How well do first-principles methods describe CuBC4N4 (P-43m)?

Lattice constant a
- calculated, DFT (PBEsol): 5.37 Å
- calculated, DFT (r2SCAN): 5.386 Å
- calculated, hybrid DFT (HSE06): 5.441 Å
- lab: 5.431 Å (X-ray diffraction)

Density
- calculated, r2SCAN+rVV10: 1.91 g/cm³
- calculated, hybrid DFT (HSE06): 1.839 g/cm³
- calculated, rev-vdW-DF2: 1.88 g/cm³
- calculated, optB86b-vdW: 1.88 g/cm³
- calculated, DFT (PBE): 1.85 g/cm³
- calculated, DFT (r2SCAN): 1.9 g/cm³
- lab: 1.94 g/cm³ (experimental density, not X-ray)
- lab: 1.849 g/cm³ (from X-ray cell)